Within r2SCAN+U+rVV10, RbCo2O3 (space group Cc) is found to have a magnetic moment per atom of 0.2 μB per atom.

LiAuF2 (space group R-3m) was studied in r2SCAN, where its calculated lowest direct bandgap equals 2.90 eV.

silver carbonate (Ag2CO3) (space group Cmcm) was studied in optB86b-vdW, where its formation energy per atom equals -0.8 eV atom⁻¹. Measurements on Ag2CO3 (P21/m) find a formation enthalpy of -506.14 kJ/mol (298 K).

Within r2SCAN, BaTiFeH6 (space group P-6m2) (remark: the magnetic order is undecided) is found to have a highest magnetic moment on any atom of 2.46 Bohr magnetons, a μ_0M_s of 0.00 T, an absolute DOS spin polarization at EF of 0.0 % and a magnetic energy difference ΔE = E_other − EFM (lowest-energy other order) of -4 meV per magnetic atom.

Within r2SCAN+rVV10, Mg2V2O5 (space group C2/m) is found to have a magnetic moment per atom of 0.0 μB per atom.

Ce3Np2O10 (space group R-3m) was studied in Slack's formula on r2SCAN's elastic constants, where its Slack-model lattice thermal conductivity κL at 300 K equals 4.4 W/mK.

tetragonal Mn3Ge was studied in r2SCAN, where its V/N equals 14 A^3/atom.

Within r2SCAN+rVV10, GdBiSe3 (space group R3c) is found to have a V/N of 30 A^3/atom.

tetragonal LiYO2 (space group I4_1/amd) was studied in r2SCAN+U, where its density equals 4.16 g/cm^3 and its E_hull (compound itself excluded from the hull) equals 32 meV per atom. Experimentally, LiYO2 (phase not stated) has a density of 4.12 g/cm³.

AuSbCl7 (space group C2) was studied in r2SCAN+D4, where its formation energy per atom equals -0.7 eV atom⁻¹.

indium selenoiodide (InSeI) (space group P3m1) was studied in r2SCAN+rVV10, where its V/N equals 31 A^3/atom. In the lab, InSeI (I41/a) shows a volume of 36.45 Å³/atom (diffraction).

Ce2IrIn8 (space group P4/mmm) was studied in PBE, where its G-modulus equals 39.2 GPa and its elastic modulus equals 98 GPa.

Within r2SCAN, cubic RbPbBr3 (space group Pm-3m) is found to have a V/N of 41 A^3/atom.

Within r2SCAN+U+rVV10, ordered Rb0.5Na0.5MnO2 (space group Pmn2_1) is found to have a magnetic moment per atom of 0.0 μB per atom.

L12 TiNi3 (space group Pm-3m) (non-spin-polarized) was studied in r2SCAN, where its formation energy per atom equals -0.4 eV atom⁻¹. Measurements on TiNi3 (P63/mmc) find a formation enthalpy of -169 kJ/mol (by direct synthesis calorimetry).

Ag2HgSI2 (space group Cmc2_1) was studied in PBE, where its V/N equals 33 A^3/atom. Experimentally, it has a volume of 30.60 Å³/atom (diffraction).